Task: estimate the HISS result for Co7Ni2 in P-31m.
Answer: calculated bandgap energy 0.00 eV

Q: What does GW (G0W0 from r²SCAN) give for ordered In0.5Al0.5As in P3m1 (-2% (11-20) biaxial strain)?
A: The calculated bandgap energy is 1.68 eV.

Q: What does DFT (r2SCAN) give for RuCuAl4 in C2/m (uniaxially strained by -3% along [100])?
A: The calculated bandgap energy is 0.00 eV.

Q: What does OFR2 give for VMn3Se6 in R-3?
A: The calculated bandgap energy is 0.00 eV.

Task: estimate the LDA (VWN) result for tantalum(IV) carbide (TaC) in F-43m.
Answer: calculated bandgap energy 0.00 eV

Q: What does rSCAN give for Ba2OTe in P4/nmm (-2% (001) biaxial strain)?
A: The calculated bandgap energy is 2.15 eV.
In experiments on unstrained Ba2OTe (P4/nmm), the band gap is 2.93 eV (single crystal, optical absorption edge).

Q: What does PBEsol+SOC give for Mn4Fe2GeSi in P-4m2 (remark: doubtful)?
A: The calculated bandgap energy is 0.00 eV.

Q: What does r²SCAN+D3(BJ) give for Mo2Re2S7Se in P3m1 (at 2 GPa)?
A: The calculated bandgap energy is 0.00 eV.

Task: estimate the hybrid DFT (HSE06) result for LuCuO3 in Pbcm (+0.75% [010]/[001] shear strain).
Answer: calculated bandgap energy 2.28 eV

Q: What does HSE12 give for Ti5Ru6Al in Immm?
A: The calculated bandgap energy is 0.00 eV.

Task: estimate the HSEsol result for wurtzite-stannite CZGeS in Pmn21 (uniaxially strained by -1.6% along [010]).
Answer: calculated bandgap energy 1.75 eV
In experiments on unstrained Cu2ZnGeS4 (orthorhombic, Pmn21), the band gap is 2.0 eV.

Q: What does SCAN give for n-butane (C4H10) (-2.4% (001) biaxial strain)?
A: The calculated bandgap energy is 7.50 eV.

Q: What does DFT (r2SCAN) give for TaHf2C2 in R-3m?
A: The calculated bandgap energy is 0.00 eV.

Q: What does rev-vdW-DF2 give for TeBiCl in P3m1?
A: The calculated bandgap energy is 1.18 eV.
Experiment gives TeBiCl (P63mc) a band gap of 0.77 eV (an absorption edge that doping may raise slightly, at 5 K, by infrared transmission, on thin flakes).

Q: What does PBE0 give for Cd2Zn2S3Te in R3m?
A: The calculated bandgap energy is 1.19 eV.

Q: What does hybrid DFT (HSE06) give for CrNi3Te4 in R3m (parallel spins)?
A: The calculated bandgap energy is 0.00 eV.

Q: What does HSE06+D3(BJ) give for ordered TaSe0.75S1.25 in Cm (Cm configuration, 58% heteroatomic pairs)?
A: The calculated bandgap energy is 0.00 eV.

Q: What does hybrid DFT (HSE06) give for In3Al2P5 in R3m (-1% biaxial strain in the (11-20) plane)?
A: The calculated bandgap energy is 1.80 eV.
Experimentally, In3Al2P5 (alloy, P63mc) has a band gap of 2.23 eV (nanostructure, 300 K, photoluminescence).

Q: What does hybrid DFT (HSE06) give for Sc5AlGaN7 in R3m?
A: The calculated bandgap energy is 1.22 eV.

Q: What does hybrid DFT (HSE06) give for K2H2Te in C2/c?
A: The calculated bandgap energy is 4.09 eV.

Task: estimate the mBJ result for MgHgCdS3 in P3m1.
Answer: calculated bandgap energy 1.86 eV

Task: estimate the DFT (r2SCAN) result for La2ScGaO6 in C2/m.
Answer: calculated bandgap energy 4.55 eV

Task: estimate the DFT-PBEsol result for Rh5NiCu4 in P3m1.
Answer: calculated bandgap energy 0.00 eV

Task: estimate the DFT (LDA) result for Ti3Te4 in P63/m.
Answer: calculated bandgap energy 0.00 eV

Q: What does HSE06+D3 give for VNO5 in P4/nmm?
A: The calculated bandgap energy is 2.77 eV.

Q: What does vdW-DF3-opt2 give for CaCu2O2 in I41/amd?
A: The calculated bandgap energy is 1.44 eV.

Q: What does r²SCAN+D3(BJ) give for TiSn2S3Se3 in R3 (uniaxially strained by -2% along [11-20]) (remark: doubtful: the gap is so narrow that the bands may be crossed or inverted)?
A: The calculated bandgap energy is 0.14 eV.

Task: estimate the DFT (r2SCAN) result for ordered Al0.25In0.75S in C2/m (Cm configuration, 50% heteroatomic pairs).
Answer: calculated bandgap energy 1.78 eV

Q: What does vdW-DF2 give for cubic perovskite potassium metatantalate (+2.25% [110]/[001] shear strain)?
A: The calculated bandgap energy is 2.08 eV.
Experiment gives unstrained KTaO3 (Pm-3m) a band gap of 3.4 eV.

Task: estimate the GW (G0W0 from r²SCAN) result for C10H12N2 in P21/c (at 1 GPa).
Answer: calculated bandgap energy 6.30 eV

Q: What does hybrid DFT (HSE06) give for FeCoPt in Pnma (fixed FeCoNi cell)?
A: The calculated bandgap energy is 0.00 eV.

Q: What does WC give for CsKNa2Hg4P4 in I4mm?
A: The calculated bandgap energy is 0.00 eV.